Calculated properties

formula	space group	system	theory	remark	top zone-centre optical mode [1/cm]	lab value
GeSi<sub>2</sub>	Imma	under 6 GPa	DFT-PBEsol	without LO-TO splitting	530	-
M-yttrium tantalate	-	uniaxially strained by +3% along [100], zero transverse strain	DFT-HSE06	without LO-TO splitting	815	unstrained YTaO4 (C2/c): highest zone-centre phonon = 825 cm⁻¹ (powder, Raman at room temperature)
T′-phase lanthanum cuprate	-	under biaxial strain of -1.5% in the (100) plane	DFT-r2SCAN	without LO-TO splitting	500	unstrained La2CuO4 (Cmce): highest zone-centre phonon = 684 cm⁻¹ (10 K, infrared reflectance with Kramers-Kronig analysis)
CaYAg<sub>2</sub>Ge<sub>2</sub>	P-3m1	-	PET-OMat-S (machine-learned potential)	without LO-TO splitting	193	-
SrMgAg<sub>2</sub>In<sub>2</sub>	P-3m1	shear strain of +3% between the [1-100] and [0001] directions	DFT-PBEsol	without LO-TO splitting	194	-
AlInSi<sub>2</sub>S<sub>6</sub>	Cm	uniaxially strained by +1.2% along [100]	MACE-MPA-0+D3(BJ) (machine-learned potential)	without LO-TO splitting	501	-
SrMgPO<sub>4</sub>F	C2/c	-	SevenNet-0+D3(BJ) (machine-learned potential)	without LO-TO splitting	1013	-
Cd<sub>4</sub>Zn<sub>2</sub>Se<sub>2</sub>Te<sub>3</sub>S	P1	under biaxial strain of +1% in the (100) plane	DFT-PBEsol	without LO-TO splitting	276	-